{"compound": "trigonal TaSiGe", "space_group": "P3112, trigonal", "system": "-2.4% [0001] uniaxial strain", "method": "r²SCAN", "lattice parameter a [Å]": 4.898, "lattice parameter c [Å]": 6.489, "theoretical density [g/cm^3]": 10.41, "⟨dNN⟩ [Å]": 2.569, "shortest Ge–neighbor distance in the first coordination shell [Å]": 2.556, "longest Ge–X distance (X = first-shell neighbor) [Å]": 2.898}
{"compound": "orthorhombic HfTi3O8", "space_group": "Immm, orthorhombic", "method": "r²SCAN", "lattice parameter a [Å]": 6.051, "cell length b [Å]": 6.561, "lattice parameter c [Å]": 6.613, "theoretical density [g/cm^3]": 5.694, "⟨dNN⟩ [Å]": 1.962}
{"compound": "rhombohedral MgNi4Ga3", "space_group": "R-3m, rhombohedral", "system": "pressurized to 8 GPa", "method": "r²SCAN", "lattice parameter a [Å]": 4.044, "lattice parameter c [Å]": 19.78, "theoretical density [g/cm^3]": 8.327, "⟨dNN⟩ [Å]": 2.422, "shortest Ga–neighbor distance in the first coordination shell [Å]": 2.370, "longest Ga–X distance (X = first-shell neighbor) [Å]": 2.901}
{"compound": "monoclinic Cu2HgGeSeTe3", "space_group": "Cm, monoclinic", "method": "r²SCAN", "lattice parameter a [Å]": 8.609, "cell length b [Å]": 8.628, "lattice parameter c [Å]": 7.248, "theoretical density [g/cm^3]": 6.563, "⟨dNN⟩ [Å]": 2.520, "conventional unit cell angle β [degrees]": 125.9}
{"compound": "orthorhombic tungsten dioxydifluoride", "space_group": "Cmcm, orthorhombic", "method": "r2SCAN+rVV10", "lattice parameter a [Å]": 5.438, "cell length b [Å]": 5.472, "lattice parameter c [Å]": 8.299, "theoretical density [g/cm^3]": 6.827}
{"compound": "orthorhombic Ti5CrMn6", "space_group": "Immm, orthorhombic", "method": "r²SCAN", "lattice parameter a [Å]": 4.153, "cell length b [Å]": 5.870, "lattice parameter c [Å]": 12.41, "theoretical density [g/cm^3]": 6.818, "⟨dNN⟩ [Å]": 2.494, "shortest Mn–neighbor distance in the first coordination shell [Å]": 2.463}
{"compound": "monoclinic C4H4N8", "space_group": "P21/c, monoclinic", "system": "pressurized to 1.5 GPa", "method": "HSE06+D3", "lattice parameter a [Å]": 7.284, "cell length b [Å]": 5.163, "lattice parameter c [Å]": 9.121, "theoretical density [g/cm^3]": 1.773, "⟨dNN⟩ [Å]": 1.181, "shortest H–neighbor distance in the first coordination shell [Å]": 1.073, "measured": "C4H4N8 (P21/c): a = 7.488, b = 5.266 Å (single crystal, 93 K, single-crystal X-ray diffraction, on the paper's own axes)"}
{"compound": "rhombohedral Ba3NiO4", "space_group": "R-3c, rhombohedral", "method": "r²SCAN", "lattice parameter a [Å]": 7.825, "lattice parameter c [Å]": 16.67, "theoretical density [g/cm^3]": 6.027, "⟨dNN⟩ [Å]": 2.276}
{"compound": "ScPbIO6", "space_group": "P312", "method": "r²SCAN", "lattice parameter a [Å]": 5.379, "lattice parameter c [Å]": 5.267, "theoretical density [g/cm^3]": 5.977}
{"compound": "Pd3Al", "space_group": "Pm-3m", "method": "r²SCAN", "lattice parameter a [Å]": 3.875, "theoretical density [g/cm^3]": 9.883, "⟨dNN⟩ [Å]": 2.740, "shortest Pd nearest-neighbor distance [Å]": 2.740}
{"compound": "NiAgPt", "space_group": "Imma", "system": "at 4.5 GPa", "method": "GGA-PBEsol", "lattice parameter a [Å]": 5.162, "cell length b [Å]": 4.800, "lattice parameter c [Å]": 6.746, "theoretical density [g/cm^3]": 14.37, "⟨dNN⟩ [Å]": 2.515, "avg. NN distance at the Ag site (6 neighbors) [Å]": 2.486}
{"compound": "rhombohedral LaYSbBi", "space_group": "R3m, rhombohedral", "system": "+2% [11-20] uniaxial strain", "method": "r²SCAN", "lattice parameter a [Å]": 4.565, "lattice parameter c [Å]": 22.11, "theoretical density [g/cm^3]": 6.893, "⟨dNN⟩ [Å]": 3.177, "shortest Bi–neighbor distance in the first coordination shell [Å]": 3.180, "longest Bi–X distance (X = first-shell neighbor) [Å]": 3.310}